Calculations on K2 Se1 Sn1 Te1 [P21/m, #11] with PET-OMat-S+D3(BJ) (machine-learned potential) yield a volume per atom of 38.2 Å3/atom.
With vdW-DF2, we obtain for Ag1 Ba2 C1 Co1 [P4/mmm, #123] a lowest zone-centre optic mode frequency (negative when imaginary) of 40.23 1/cm.
Calculations on S2 V1 [R-3m, #166] (+1.6% equibiaxial strain in (0001), other strain components zero) with PBEsol+SOC yield a total magnetic moment per atom of 0.14 Bohr magnetons per atom.
Calculations on MgScPdIn [F-43m] with HSE06 yield an enthalpy of formation of -0.64 eV atom⁻¹.
Calculations on Ag1 Li1 Sc2 Te4 [I-4, #82] with PET-OMAD-S (machine-learned potential) (remark: without LO-TO splitting) yield a top zone-centre optical mode of 298 1/cm.
Calculations on SnPbGe3Si3 [Pm] (-0.8% biaxial strain in the (001) plane) with GFN1-xTB (tight binding) yield a volume per atom of 26.1 Å3/atom.
With r2SCAN, we obtain for ordered Ba0.5Sr0.5AlGaO4 [P-3, #147] ((0001) in-plane biaxial strain of -0.5%) a computed band-gap energy of 4.38 eV.
Calculations on Cs2 Fe1 Ge1 Te4 [I-42m, #121] with HSE06 yield a total magnetic moment per atom of 0.50 Bohr magnetons per atom.
With DD-RSH-CAM, we obtain for Lu1 O6 P1 Sr2 [Fm-3m, #225] (Fm-3m starting geometry) a computed smallest direct gap of 8.333 eV.
With PBEsol, we obtain for ordered AlP0.25As0.75 [R3m, #160] (at a pressure of 4 GPa) a volume per atom of 21.2 Å3/atom.
With MACE-MPA-0 (machine-learned potential), we obtain for Al2 As1 In1 Sb2 [P3m1, #156] a G_VRH of 21.90 GPa, a Hill Young's modulus E_H of 57.17 GPa, an elastic constant C11 of 81.14 GPa, an elastic constant C12 of 33.82 GPa, an elastic constant C13 of 29.40 GPa and an elastic constant C33 of 92.93 GPa.
Calculations on Ba2 Cr1 Nb1 O2 S4 [I4/mmm, #139] with HSE06 (remark: not the ground state; doubtful: the cell and its end members may not have kept one structure) yield an excess enthalpy over a mechanical mixture of Fm-3m Ba2CrNbO6 and Fm-3m Ba2CrNbS6 of 41.70 meV atom⁻¹.
With r2SCAN+rVV10, we obtain for Ag2 Co1 Pt3 Sc2 [Fmmm, #69] a volume per atom of 15.8 Å3/atom.
Calculations on ordered ZnS0.5Se0.5 [I-42d, #122] with PBEsol (remark: without LO-TO splitting) yield a top zone-centre optical mode of 314 1/cm.
Calculations on Al3 As2 P1 [I-4m2, #119] (at a pressure of 2 GPa) with PBEsol (remark: doubtful: two programs disagree under PBEsol) yield a κ_ph ∥ c at 300 K of 37.56 W/mK.
With PBEsol, we obtain for beta-MoSi2 [P6222] a bulk elastic modulus of 221 GPa. Experimentally, MoSi2 (tetragonal, I4/mmm) has a bulk modulus of 191.8 GPa (sample density 5.991 g/cm3, about 96% dense).
With WC, we obtain for As1 Ca1 K1 [P4/nmm, #129] a volume per atom of 32.8 Å3/atom.
With r2SCAN+SOC, we obtain for CuRhPt2Al4 [P4mm] a N(E) within ~0.2 eV of E_F of 0.338 states/eV per atom.
Calculations on Au1 Ga1 Se2 [P42/m, #84] (+2% equibiaxial strain in (110), other strain components zero) with r2SCAN (remark: without LO-TO splitting) yield a top zone-centre optical mode of 279 1/cm.
Calculations on SrSn2Se3 [Immm] with r2SCAN yield an a-axis lattice constant of 4.334 angstrom, a unit-cell parameter b of 6.110 angstrom, a unit cell dimension c of 13.02 angstrom, a density ρ of 5.412 g/cm3, a mean nearest-neighbor separation of 3.039 angstrom and an avg. distance from Sr to its 6 NNs of 3.092 angstrom.
Calculations on Pb2 Y1 [Cmcm, #63] (+1.5% equibiaxial strain in (100), other strain components zero) with PET-MAD-S 1.6 (machine-learned potential) (remark: without LO-TO splitting) yield a top zone-centre optical mode of 137 1/cm.
Calculations on Zn4S2SeTe [P-4m2] with HSE06 yield a volume per atom of 22.9 Å3/atom.
With r2SCAN, we obtain for Al1 As1 B1 Ga1 In1 N3 [P1, #1] a volume per atom of 12.6 Å3/atom.
Calculations on Pb5 Si2 Sn1 [I-4, #82] with HSE06 (remark: doubtful: it includes the strain energy of another functional's geometry) yield an enthalpy of formation of 0.33 eV atom⁻¹.
Calculations on 1T-GeI2 ((0001) in-plane biaxial strain of +1.5%) with HISS yield a computed band-gap energy of 2.82 eV. As measured, unstrained GeI2 (P-3m1) has a band gap of 2.59 eV (optical measurement).
With AM05, we obtain for Ag1 S2 Y1 [P2/m, #10] an enthalpy of formation of -1.29 eV atom⁻¹.
Calculations on Au2 Ba4 O1 S7 Sr1 [Cm, #8] with PET-MAD-S 1.6 (machine-learned potential) yield a lowest zone-centre optic mode frequency (negative when imaginary) of 37.11 1/cm.
Calculations on AlRh [Cmmm] with r2SCAN yield an EPC constant λ of 0.115 and an electron MFP at 300 K of 59.49 nm.
Calculations on Bi1 I2 La1 O2 [P4mm, #99] with rVV10 yield a lowest zone-centre optic mode frequency (negative when imaginary) of 34.14 1/cm.
With rMS-RPBEl, we obtain for Co4 Ga1 Y1 [F-43m, #216] (uniaxial strain ∥ [001]: -2%) a N(E) within ~0.2 eV of E_F of 1.093 states/eV per atom, a spin polarization P close to the Fermi level of -49.72 %, a highest spin magnetic moment among all atomic sites of 1.303 μB, a total energy per atom referenced to zero strain of 0.471 meV atom⁻¹ and a tension-positive uniaxial stress of -0.435 GPa. In experiments on unstrained Co4 Ga1 Y1 (alloy, P6/mmm), the ordered moment is 1.6 μB (for Co, 2 K, powder neutron diffraction).
Calculations on As1 Be1 Na1 [P4/nmm, #129] with r2SCAN+D3(BJ)-ATM yield a volume per atom of 16.9 Å3/atom. As measured, As1 Be1 Na1 (P63/mmc) has a volume of 18.85 Å³/atom (diffraction).
Calculations on Ge3 Pb1 [C2/m, #12] with PBEsol yield a bulk elastic modulus of 51 GPa.